{"compound": "Na₂LiTi₃As₃", "space_group": "P6₃/mcm, no. 193", "method": "r2SCAN meta-GGA", "volume [Å^3/atom]": 17.5}
{"compound": "SrLa3Al4O12", "space_group": "P4/mmm", "method": "r2SCAN meta-GGA", "volume [Å^3/atom]": 10.9}
{"compound": "CuMn₁₅Se₁₅At", "space_group": "Cm, no. 8", "method": "HSE06 hybrid DFT", "volume [Å^3/atom]": 26.1}
{"compound": "K2In2Te3", "space_group": "Fmm2", "method": "r2SCAN+rVV10", "volume [Å^3/atom]": 35.2}
{"compound": "CaPt₆Hg₃B₂", "space_group": "P6/mmm, no. 191", "method": "r2SCAN meta-GGA", "volume [Å^3/atom]": 17.2}
{"compound": "Cd₃₁CmPTe₂₃S₈", "space_group": "Cm, no. 8", "method": "r2SCAN+rVV10", "volume [Å^3/atom]": 31.8}
{"compound": "CaPdZnSi₂", "space_group": "I4̄m2, no. 119", "method": "r2SCAN meta-GGA", "volume [Å^3/atom]": 17.3}
{"compound": "GdBi₆Ge₅SbTe₁₄", "space_group": "Cm, no. 8", "method": "r2SCAN+rVV10", "volume [Å^3/atom]": 31.8}
{"compound": "Co15Ga17", "space_group": "I4/mmm", "method": "r2SCAN meta-GGA", "volume [Å^3/atom]": 11.9}
{"compound": "spinel MnFe₂O₄", "space_group": "Fd3̄m, no. 227", "method": "r2SCAN+U", "volume [Å^3/atom]": 11.1, "experimental value": "volume = 10.96 Å³/atom (diffraction)"}
{"compound": "TiTc", "space_group": "Pm-3m", "method": "DFT (PBEsol)", "volume [Å^3/atom]": 14.4, "experimental value": "volume = 15.04 Å³/atom (diffraction)"}
{"compound": "Li5Be4Mo8Si12N32", "space_group": "C2/m", "method": "r2SCAN+rVV10", "volume [Å^3/atom]": 9.6}
{"compound": "LiAsO3", "space_group": "R3c", "method": "HSE06 hybrid DFT", "volume [Å^3/atom]": 8.4, "experimental value": "LiAsO3 (R-3): volume = 9.48 Å³/atom (diffraction)"}
{"compound": "Zr9W3CuC11", "space_group": "Amm2", "system": "no spin", "method": "r2SCAN meta-GGA", "volume [Å^3/atom]": 12.6}
{"compound": "TiNbB₂", "space_group": "Cmcm, no. 63", "method": "r2SCAN meta-GGA", "volume [Å^3/atom]": 11.4}
{"compound": "Sr₂CrWO₆", "space_group": "C2/m, no. 12", "method": "HSE06 hybrid DFT", "volume [Å^3/atom]": 12.0}
{"compound": "As2O3", "space_group": "P21", "method": "r2SCAN+rVV10", "volume [Å^3/atom]": 15.9, "experimental value": "As2O3 (P21/c): volume = 15.30 Å³/atom (diffraction)"}
{"compound": "Ac₄GaN₅", "space_group": "Cmc2₁, no. 36", "method": "r2SCAN+rVV10", "volume [Å^3/atom]": 19.1}
{"compound": "MoO3", "space_group": "I-43m", "method": "r2SCAN+U", "volume [Å^3/atom]": 14.1, "experimental value": "MoO3 (Pnma): volume = 12.68 Å³/atom (diffraction)"}
{"compound": "ZrSe₅", "space_group": "Cmcm, no. 63", "method": "rev-vdW-DF2", "volume [Å^3/atom]": 26.2}
{"compound": "Cu₁₆ZnGa₆TiB₈S₃₂", "space_group": "P4̄, no. 81", "method": "r2SCANh", "volume [Å^3/atom]": 16.3}
{"compound": "Ti2W2AlC3", "space_group": "P-6m2", "method": "r2SCAN meta-GGA", "volume [Å^3/atom]": 11.6}
{"compound": "AlSi₂O₅F", "space_group": "P1̄, no. 2", "method": "r2SCAN+rVV10", "volume [Å^3/atom]": 11.4}
{"compound": "AlGeSbO₆", "space_group": "P4₂nm, no. 102", "method": "r2SCAN meta-GGA", "volume [Å^3/atom]": 9.9}